Zn4S2SeTe in P3m1 / SCAN (remark: doubtful: it includes the strain energy of another functional's geometry) / heat of formation: -0.75 eV/atom
rock salt RbCl / SevenNet-l3i5 (machine-learned potential) / atomic volume: 37.4 A^3/atom; vs measured: volume = 35.60 Å³/atom (diffraction)
LuNbO4 in P-4m2 / DFT-LDA / calculated direct gap E_g,dir: 1.972 eV
MgZn3O4 in I-42m / rigid-ion Morse (force field) / atomic volume: 11.8 A^3/atom
CoPd in R-3m, at 3 GPa / LDA (VWN) / electronic DOS in a window of about ±0.2 eV centered on the Fermi energy: 1.100 states/eV per atom / Fermi-surface average of v_F: 3.555 10⁵ m/s / spin polarization around the Fermi energy: -73.20 % / maximum spin magnetic moment on a single atom: 1.871 Bohr magnetons; vs measured: Co0.5Pd0.5 (alloy, Fm-3m) at ambient pressure: ordered moment = 1.97 μB (for Co, magnetic diffuse neutron scattering)
Al4P3As in R3m, +3% shear strain between [0001] and [11-20] / DFT (PBE) / lowest q = 0 optical phonon frequency ν_opt (minus sign if imaginary): 68.54 1/cm / direction-averaged optical dielectric constant: 8.477 / long-wavelength index of refraction (isotropic average): 2.912
SnS in Fm-3m, on the lattice of GeS / DFT (PBEsol) / mean nearest-neighbor separation: 2.669 angstrom / mean distance between the tin site and the 6 closest atoms: 2.669 angstrom
Bi6Te5Se in P3m1, -1% uniaxial strain along [1-100] / PBE+D3(BJ) / unit-cell parameter a: 4.360 angstrom / unit cell dimension c: 23.74 angstrom / ρ_calc: 8.325 g/cm3 / mean nearest-neighbor separation: 3.076 angstrom / shortest Bi nearest-neighbour distance: 3.045 angstrom / longest Bi–neighbour distance in the first coordination sphere: 3.245 angstrom
ω-Nb / DFT (PBE) / electronic DOS in a window of about ±0.2 eV centered on the Fermi energy: 0.927 states/eV per atom / Fermi-surface average of v_F: 4.641 10⁵ m/s
GaS, ultrathin sheet / RPBE / electron affinity: 3.67 eV
YSc2InN4 in R3m, +0.75% biaxial strain in the (0001) plane / DFT (PBE) / unit-cell parameter a: 3.341 angstrom / unit cell dimension c: 31.88 angstrom / ρ_calc: 5.652 g/cm3 / mean nearest-neighbor separation: 2.320 angstrom / shortest N nearest-neighbour distance: 2.274 angstrom / longest N–neighbour distance in the first coordination sphere: 2.394 angstrom
AsSI in Pnma, +1% biaxial strain in the (001) plane / PBE0@PBE / calculated E_g: 2.69 eV
Pt3NiSi4 in Pm / RPBE (remark: doubtful: it includes the strain energy of another functional's geometry) / heat of formation: -0.59 eV/atom
B20 RuSi / DFT (PBEsol) / ρ_calc: 8.314 g/cm3 / mean nearest-neighbor separation: 2.380 angstrom / unit-cell parameter a: 4.690 angstrom / mean distance between the ruthenium site and the 13 closest atoms: 2.683 angstrom; vs measured: density = 8.25 g/cm³ (FeSi type), a = 4.703 Å (FeSi type)
CoNiSnS4 in Cm / MACE-MPA-0 (machine-learned potential) / atomic volume: 18.6 A^3/atom
ReSnS4, ultrathin sheet / DFT (PBEsol) / electronic DOS in a window of about ±0.2 eV centered on the Fermi energy: 0.641 states/eV per atom
AuCuCd2Pb2 in F222, -3% uniaxial strain along [001] / PET-OMAD-S (machine-learned potential) / atomic volume: 21.6 A^3/atom
Ag3Cu3Sn2 in Pm / PET-OMat-S (machine-learned potential) / heat of formation: 0.03 eV/atom
RbCaI3 in Pnma / PET-OMAD-S+D3(BJ) (machine-learned potential) / atomic volume: 37.1 A^3/atom
SnSSe in Cm, +2% uniaxial strain along [010] / PBE+D3(BJ) / unit-cell parameter a: 24.37 angstrom / b: 3.828 angstrom / unit cell dimension c: 6.468 angstrom / ρ_calc: 5.248 g/cm3 / mean nearest-neighbor separation: 2.628 angstrom / shortest Sn nearest-neighbour distance: 2.580 angstrom
fluorite-type PbF2 / PBEsol+SOC / calculated E_g: 4.17 eV; vs measured: band gap = 5.0 eV (cubic)
Fe2SSe in C222 / DFT (PBE) / atomic volume: 18.9 A^3/atom
AuSbO2 in P3m1 / DFT (PBEsol) (remark: doubtful) / direction-averaged hole mass m_h (harmonic mean): 0.978 m_e
RbF in F-43m / DFT (PBE) / atomic volume: 31.1 A^3/atom; vs measured: RbF (Fm-3m): volume = 22.43 Å³/atom (diffraction)
BaSnO3 in I4/m, on the lattice of BaTiO3 / LDA+U / calculated E_g: 1.73 eV; vs measured: unstrained BaSnO3 (cubic perovskite, Pm-3m): band gap = 2.95 eV (single crystal, optical transmission)
Hg2P3 in C2/m / DFT (PBEsol) / atomic volume: 22.7 A^3/atom
AlTaO4 in C2/m, -0.75% uniaxial strain along [010] / PET-MAD-S 1.6 (machine-learned potential) / atomic volume: 11.7 A^3/atom; vs measured: unstrained AlTaO4 (C2/m): volume = 11.73 Å³/atom (diffraction)
IrMoO5 in Amm2, +3.6% biaxial strain in the (001) plane / r2SCAN meta-GGA (remark: doubtful) / strain energy: 52.70 meV per atom
Mg3Zn5O8 in Cm / rigid-ion Morse (force field) / atomic volume: 12.3 A^3/atom
MgHgW2O8 in P2 / DFT (PBE) / calculated direct gap E_g,dir: 2.620 eV
KLiTa2O6 in R32 / DFT-LDA / calculated direct gap E_g,dir: 2.495 eV
VSiC2 in Pm / DFT (PBEsol) / electronic DOS in a window of about ±0.4 eV centered on the Fermi energy: 0.523 states/eV per atom / spin polarization around the Fermi energy: 9.01 % / maximum spin magnetic moment on a single atom: 0.373 Bohr magnetons